Bi2 Ca2 O2 Sr3 in P4̄m2 | r²SCAN | V/N: 27.1 Å³/atom
Be4 Mg2 S3 Se3 in P3m1 | r²SCAN | V/N: 18.5 Å³/atom
C54 TiGe₂, (100) plane strained biaxially by -2% | r²SCAN | V/N: 15.3 Å³/atom [observed: unstrained TiGe2 (Fddd): volume 15.97 Å³/atom (diffraction)]
Ge2 S1 Sn2 Te3 in R3m | DFT-LDA | V/N: 26.2 Å³/atom
Ta3V2W in Cmmm | GGA-PBEsol | V/N: 15.8 Å³/atom
Bi1 Ca1 Te3 in C2/m | DFT-LDA | V/N: 38.7 Å³/atom
Be3 Mg1 O4 in Cm | DFT-LDA | V/N: 7.9 Å³/atom
Y3ZrO in Pm-3m | rSCAN | V/N: 22.6 Å³/atom